We ran PBE+U on Rb2MnO3 (No. 64) and found that its largest spin moment on one atom is 3.120 μB.

We ran DFT-PBE on Sn3Si5 (R3m) (+2% biaxial strain in the (0001) plane, other dimensions held) and found that its mean distance to the nearest neighbour is 2.554 Å, its shortest distance from Sn to its first shell of neighbours is 2.625 Å and its longest distance from Sn to its first shell of neighbours is 2.651 Å.

When NdCo4B (No. 191) is calculated with DFT-PBE, the volume is 12.8 Å³/atom. Measurements on it find a volume of 12.84 Å³/atom (diffraction).

When Li2SrNb2O7 (No. 63) (biaxially strained by +0.75% in the (001) plane) is calculated with DFT-PBE, the longest distance from O to its first shell of neighbours is 2.231 Å and the strain normal to the (001) plane is -0.483 %.

We ran rSCAN on MgCdGa4O8 (F-43m) and found that its calculated band gap is 2.68 eV.

When ordered Cs0.5Rb0.5Cl (No. 166) is calculated with PET-MAD-S 1.6 (machine-learned potential), the shear modulus (Hill average) is 8.00 GPa, the Young's modulus (Hill average) is 20.44 GPa, the elastic constant C11 is 25.15 GPa, the elastic constant C12 is 8.12 GPa, the elastic constant C13 is 12.23 GPa and the elastic constant C33 is 22.28 GPa.

When InAlN2 (P3m1) (+0.5% biaxial strain in the (0001) plane) is calculated with GW (G₀W₀@PBEsol), the calculated band gap is 1.95 eV. Experimentally, Al0.5In0.5N (alloy, wurtzite, P63mc) has an optical gap of 2.56 eV (film, sputtered on sapphire, degenerate n-type 10^20-10^21 cm-3, Burstein-Moss shifted).

We ran DFT-PBEsol on cubic BaZrO3 (No. 221) (biaxially strained by +0.8% in the (110) plane) and found that its calculated band gap is 3.00 eV. Experiment gives unstrained BaZrO3 (cubic perovskite, Pm-3m) a band gap of 4.8 eV (powder, UV-visible spectroscopy).

We ran PET-OMat-S+D3(BJ) (machine-learned potential) on W2SSe3 (P3m1) and found that its volume is 19.3 Å³/atom.

We ran DFT (LDA) on ordered CdSe0.5Te0.5 (No. 115) and found that its shear modulus (Hill average) is 14.49 GPa, its Young's modulus (Hill average) is 39.90 GPa, its elastic constant C11 is 78.81 GPa, its elastic constant C12 is 36.09 GPa and its elastic constant C13 is 48.17 GPa.

We ran DFT-HSE06 on BaPbTi2O6 (Pmm2) (+1.6% biaxial strain in the (010) plane, other dimensions held) and found that its calculated smallest direct gap is 3.476 eV.

When rock-salt AgBr (Fm-3m) is calculated with GW (G₀W₀@PBE), the calculated band gap is 1.80 eV. As measured, it has a band gap of 2.7 eV (rock-salt).

When Sr5Ni14B10 (Fmmm) is calculated with DFT-PBE, the largest spin moment on one atom is 0.000 μB.

When a two-dimensional structure of ZrSSe is calculated with DFT-HSE06, the calculated smallest direct gap is 1.370 eV.

We ran PET-OMAD-S (machine-learned potential) on W2MoO9 (No. 65) (biaxially strained by +2.25% in the (001) plane) and found that its energy relative to the unstrained cell is 20.06 meV/atom and its mean in-plane stress, positive in tension is 9.152 GPa.

When ordered MgSn0.5Si0.5N2 (No. 82) (biaxially strained by -2% in the (001) plane) is calculated with vdW-DF-cx, the calculated smallest direct gap is 2.606 eV.

We ran DFT-r2SCAN on MgLa2TiO6 (No. 123) (in the unit cell of MgLa2SiO6) and found that its mean distance to the nearest neighbour is 2.026 Å and its mean distance from the Ti site to its 6 nearest neighbours is 1.892 Å.

We ran DFT-r2SCAN on ordered In0.5Ga0.5 (No. 39) ([001] axis strained uniaxially by +2.4%) and found that its longest distance from In to its first shell of neighbours is 3.160 Å and its mean transverse strain is -0.660 %.

When Cu5NiSn2 (No. 6) ([001] axis strained uniaxially by +1.6%) is calculated with DFT-PBEsol, the volume is 13.6 Å³/atom.

We ran DFT-r2SCAN on a two-dimensional structure of Sn3S5Se (remark: doubtful) and found that its electron affinity is 5.24 eV.

We ran rigid-ion Morse (force field) on SrO (No. 194) (initialized in the P63/mmc phase) and found that its energy relative to the rocksalt structure is 152.3 meV/atom.

We ran DFT (LDA) on BaSrZr2O6 (P4/mmm) and found that its mean electron effective mass is 0.47 m_e.

We ran DFT-PBE on ordered Zr0.5Hf0.5GeSi (No. 5) and found that its volume is 17.3 Å³/atom.

We ran DFT (LDA) on ordered InSe0.5S0.5 (No. 8) (Cm chemical order, 50% hetero-pairs) (remark: doubtful: it includes the strain energy of another functional's geometry) and found that its energy relative to the Cm order with 39% unlike pairs is -0.723 meV/atom.

When Ge6SSe2Te3 (No. 5) is calculated with DFT-PBE, the lattice constant a is 7.089 Å, the lattice constant b is 12.95 Å, the lattice constant c is 7.102 Å, the density is 5.487 g/cm³, the mean distance to the nearest neighbour is 2.668 Å and the β of the conventional cell is 110.5 °.

We ran DFT-PBEsol on Cs2LiInI6 (No. 123) (remark: doubtful) and found that its density of states within about 0.2 eV of the Fermi level is 0.153 states/eV per atom.

When BaCa2PAs (No. 99) (biaxially strained by -0.8% in the (100) plane) is calculated with DFT-r2SCAN, the calculated smallest direct gap is 2.240 eV.

We ran DFT-PBE on TiMnB (Fmmm) and found that its calculated band gap is 0.00 eV.

We ran DFT-PBE on ordered Zr0.25Hf0.75Si (No. 6) (biaxially strained by +1.2% in the (001) plane) and found that its density of states within about 0.2 eV of the Fermi level is 0.233 states/eV per atom, its energy relative to the unstrained cell is 4.140 meV/atom and its mean in-plane stress, positive in tension is 3.177 GPa.

When HfTi2VO8 (No. 47) is calculated with DFT-PBEsol, the spin polarisation near the Fermi level is 92.35 % and the largest spin moment on one atom is 0.798 μB.

We ran SCAN on ordered Mg0.5Zn0.5Se (No. 156) (remark: doubtful: it includes the strain energy of another functional's geometry) and found that its formation energy is -1.09 eV/atom.

We ran r2SCAN+rVV10 on rhombohedral graphite (C) (R-3m) (-2% biaxial strain in the (0001) plane) and found that its volume is 8.4 Å³/atom. In the lab, unstrained C (R-3m) shows a volume of 8.74 Å³/atom (diffraction).